Computed values

Formula  Space group  Case  Functional  Remark  Result  experiment
Rb$_{2}$CaI$_{3}$Cl  Immm  -  DFT (LDA)  -  lowest optical phonon at the zone centre (negative if imaginary) -34.82 cm⁻¹  -
YAlF$_{6}$  Fm$\bar{3}$m  -1.5% biaxial strain in the (001) plane  BLYP  -  lowest optical phonon at the zone centre (negative if imaginary) -62.89 cm⁻¹; mean electronic relative permittivity 1.938; long-wavelength refractive index (mean over directions) 1.392; birefringence (extraordinary less ordinary index) 0.003  -
Ag2CO3  P21/m  at 2.5 GPa  DFT-HSE06  -  lowest optical phonon at the zone centre (negative if imaginary) 16.63 cm⁻¹  -
GeZr$_{2}$O$_{6}$  Cm  -  r²SCAN+D3(BJ)  -  lowest optical phonon at the zone centre (negative if imaginary) 115.4 cm⁻¹; mean electronic relative permittivity 4.305; long-wavelength refractive index (mean over directions) 2.075  -
WRu3  I4/mmm  -  DFT-PBEsol  -  lowest optical phonon at the zone centre (negative if imaginary) 121.6 cm⁻¹; resistivity from phonons at 300 K (in the basal plane) 13.85 μΩ cm; resistivity from phonons at 300 K (along c) 12.22 μΩ cm; electron-phonon coupling constant λ 0.629; electrons' mean free path at 300 K 5.609 nm  -
ordered Y$_{3}$Zn$_{2}$Al$_{0.5}$Ga$_{0.5}$  C2/m  -  DFT-PBEsol  -  lowest optical phonon at the zone centre (negative if imaginary) 70.66 cm⁻¹  -
zinc-blende BP  -  -1.2% uniaxial strain along [001]  DFT-r2SCAN  -  lowest optical phonon at the zone centre (negative if imaginary) 825.9 cm⁻¹; mean lattice thermal conductivity at 300 K 490.8 W/(m K); lattice thermal conductivity across the c axis at 300 K 492.9 W/(m K); lattice thermal conductivity along the c axis at 300 K 486.5 W/(m K); mean lattice thermal conductivity at 300 K with a single isotope of each element 546.9 W/(m K)  unstrained BP (F-43m): thermal conductivity 350 W/(m K) (300 K), thermal conductivity 490 W/(m K) (295 K, time-domain thermoreflectance), thermal conductivity 540 W/(m K)
RbLaIn$_{2}$Cl$_{6}$  R3  +1.6% biaxial strain in the (10-10) plane  DFT-PBEsol  -  lowest optical phonon at the zone centre (negative if imaginary) 41.52 cm⁻¹; mean electronic relative permittivity 3.288; long-wavelength refractive index (mean over directions) 1.813  -
TiGaSi  Cmcm  at 3 GPa  DFT-PBEsol  -  lowest optical phonon at the zone centre (negative if imaginary) 114.8 cm⁻¹  -
Ag$_{2}$CdSnS$_{4}$  Pm  +4.5% uniaxial strain along [100]  PET-OMat-S (machine-learned potential)  -  lowest optical phonon at the zone centre (negative if imaginary) 27.71 cm⁻¹  -
HfAg$_{2}$Au  I4/mmm  on the lattice of TiAg2Au  DFT-r2SCAN  doubtful: it relaxed to a cell whose proportions differ from the given one's by over 8%  lowest optical phonon at the zone centre (negative if imaginary) 104.1 cm⁻¹  -
TaP$_{4}$  C2/c  -  PET-MAD-S 1.6 (machine-learned potential)  -  lowest optical phonon at the zone centre (negative if imaginary) 119.1 cm⁻¹  -
Rh$_{2}$Sn$_{3}$Pb  Fmm2  -  DFT-r2SCAN  -  lowest optical phonon at the zone centre (negative if imaginary) 81.46 cm⁻¹  -
Ag$_{2}$HgGeSe$_{2}$Te$_{2}$  Fmm2  -  PET-OMAD-S (machine-learned potential)  -  lowest optical phonon at the zone centre (negative if imaginary) 15.86 cm⁻¹  -
Au$_{2}$As  Fm$\bar{3}$m  -  HSE12  -  lowest optical phonon at the zone centre (negative if imaginary) 70.79 cm⁻¹  -
YTi2Rh3  P4/mmm  -  PET-OMAD-S (machine-learned potential)  -  lowest optical phonon at the zone centre (negative if imaginary) -40.13 cm⁻¹  -